Calculated properties

HSE06 predicts that Li8As2Se (space group Immm, orthorhombic) has a computed minimum direct energy gap of 1.84 eV and a computed Eg^SOC of 1.82 eV.
HSE06 predicts that CdInF5 (space group C2/c, monoclinic) has a computed minimum direct energy gap of 5.40 eV and a computed Eg^SOC of 5.39 eV.
HSE06 predicts that rhombohedral lanthanum oxyfluoride has a computed minimum direct energy gap of 5.86 eV, a computed Eg^SOC of 5.85 eV, a mass density of 6.06 g/cm^3 and an energy above the lowest-energy combination of other phases of -58 meV/atom. When LaOF (phase not stated) is measured, the density is 6.02 g/cm³.
HSE06+D3 gives SnGeS3 (space group P2_1/c, monoclinic) a computed minimum direct energy gap of 2.33 eV, a computed Eg^SOC of 2.09 eV, a mass density of 4.11 g/cm^3 and an energy above the lowest-energy combination of other phases of 0 meV/atom. As measured, SnGeS3 (P21/c) has a band gap of 2.23 eV and a density of 3.879 g/cm³ (monoclinic, calculated from X-ray cell).
HSE06 gives SrCaLa8Si6O26 (space group P3) a computed minimum direct energy gap of 6.47 eV and a computed Eg^SOC of 6.46 eV.
r2SCAN+U predicts that perovskite calcium manganite (space group Pnma, orthorhombic) has a computed minimum direct energy gap of 1.61 eV. Measurements on it find a band gap of 1.55 eV (onset of optical conductivity).
HSE06 gives Ag2GeSeS2 (space group Cmc21) a computed minimum direct energy gap of 1.46 eV.
HSE06 gives Mg4ZnO5 (space group C2/m, monoclinic) a computed minimum direct energy gap of 5.80 eV.
HSE06 predicts that BiMg2VO6 (space group Cmcm, orthorhombic) has a computed minimum direct energy gap of 4.74 eV, a mass density of 5.04 g/cm^3 and an energy above the lowest-energy combination of other phases of 3 meV/atom. As measured, it has a density of 5.093 g/cm³ (single crystal, calculated from X-ray cell, single-crystal X-ray diffraction).
HSE06 predicts that Lu4Zr3O12 (space group P-1, triclinic) has a computed minimum direct energy gap of 5.96 eV and a computed Eg^SOC of 5.82 eV.
HSE06 predicts that CuMg2InSe4 (space group Pmn2_1, orthorhombic) has a computed minimum direct energy gap of 1.89 eV.
HSE06 gives Pb6SnO8 (space group F-43m, cubic) a computed minimum direct energy gap of 3.36 eV.